DFT results

When B4 Ga1 N3 P2 (Imm2, orthorhombic) is calculated with hybrid DFT (HSE06), the theoretical smallest valence-to-conduction band gap at the same k-point is 1.795 eV.
When Pt2 Ru1 (P3̄m1, trigonal) is calculated with LAK, the mean atomic volume is 15 Å^3/atom.
We ran DD-PBE0 on Al1 Ga1 S2 Se1 (Cm, monoclinic) (-2.4% [010] uniaxial strain) and found that its theoretical energy gap is 3.1 eV.
When Al1 Fe1 Mn2 (P4/mmm, tetragonal) is calculated with RPA@PBEsol (remark: doubtful: it includes the strain energy of another functional's geometry), the heat of formation is -0.1 eV atom⁻¹.
We ran TASK on Li2PdO2 (Immm) and found that its theoretical energy gap is 1.8 eV.
When Au2 Cu2 Sb1 Sn1 (I4mm, tetragonal) is calculated with DFT-PBEsol, the theoretical energy gap is 0.0 eV.
We ran DD-PBE0 on Hg1 P1 S2 Se1 (C2/m, monoclinic) and found that its theoretical smallest valence-to-conduction band gap at the same k-point is 1.774 eV.
We ran hybrid DFT (HSE06) on zinc tin antimonide (I4̄2d, tetragonal) (+3.6% (001) biaxial strain, out-of-plane dimension fixed) and found that its theoretical energy gap is 0.0 eV. Measurements on unstrained ZnSnSb2 (chalcopyrite, I-42d) find a band gap of 0.4 eV (298 K).
We ran DFT-PBEsol on Co1 Mn1 O3 (R3̄, rhombohedral) (remark: without LO-TO splitting) and found that its highest Γ-point phonon frequency is 627 cm⁻¹.
When BaMgZrSe4 (P4/nbm) (+0.8% biaxial strain in the (001) plane) is calculated with DFT-PBEsol, the theoretical energy gap is 2.3 eV.
When H2 I1 La1 (R3̄m, rhombohedral) is calculated with rVV10, the theoretical energy gap is 2.2 eV.
When As2S2Se (R-3m) (on the lattice of Sb2S2Se) is calculated with r2SCAN+D3(BJ), the theoretical smallest valence-to-conduction band gap at the same k-point is 0.852 eV.
We ran DFT (r2SCAN) on SrSeO4 (I41/a) (-2.25% biaxial strain in the (001) plane, other dimensions held) (remark: without LO-TO splitting) and found that its highest Γ-point phonon frequency is 897 cm⁻¹.
When Pd2AuCu3 (P4/mmm) is calculated with EAM (force field), the mean atomic volume is 14 Å^3/atom.
We ran DFT (LDA) on Bi2 Ca1 O6 Zr1 (R3, rhombohedral) and found that its mean atomic volume is 15 Å^3/atom.
We ran optB88-vdW on Fe2CoNiPd4P4 (I-42m) and found that its theoretical energy gap is 0.0 eV.
When Ca2 Hg1 Si1 (Fm3̄m, cubic) is calculated with DFT (r2SCAN), the volumetric mass density is 5.146 g/cm^3, the ⟨d_NN⟩ is 3.187 Å, the a is 7.359 Å and the average distance from the Si site to its 8 nearest neighbors is 3.187 Å.
When Ge2 S1 Se3 Sn2 (R3m, rhombohedral) is calculated with MACE-MPA-0 (machine-learned potential), the bulk modulus is 20 GPa.
We ran PET-OMat-S (machine-learned potential) on C4 Cr1 Si1 Ti2 (P3m1, trigonal) and found that its G_H is 65.29 GPa, its modulus of elasticity (Hill average) is 173.6 GPa, its C11 is 291.2 GPa, its C12 is 132.6 GPa, its C13 is 124.1 GPa and its C33 is 206.2 GPa.
We ran LDA+U on Li1 Mg1 O4 V1 (Cmcm, orthorhombic) (at p = 5 GPa) and found that its theoretical energy gap is 3.4 eV. As measured, Li1 Mg1 O4 V1 (Cmcm) at ambient pressure has a band gap of 3.43 eV (powder, UV-Vis diffuse reflectance).
We ran PET-OMat-S (machine-learned potential) on Sn2GeSi5 (Pmm2) and found that its heat of formation is 0.1 eV atom⁻¹.
When manganese metasilicate (R3̄, rhombohedral) (in the MnGeO₃ lattice) is calculated with hybrid DFT (HSE06), the theoretical energy gap is 4.6 eV.
We ran HSE06+BSE on O6 Pb1 Si1 Te1 (P312, trigonal) (in the PbGeTeO₆ lattice) and found that its binding energy of the lowest zero-momentum exciton is 0.371 eV, its lowest bright exciton energy is 3.202 eV and its refractive index at 589 nm including excitonic effects is 2.132.
When La4Se3SAt4 (Cm) is calculated with rVV10, the lowest zone-centre optic mode frequency (negative when imaginary) is 36.77 cm⁻¹.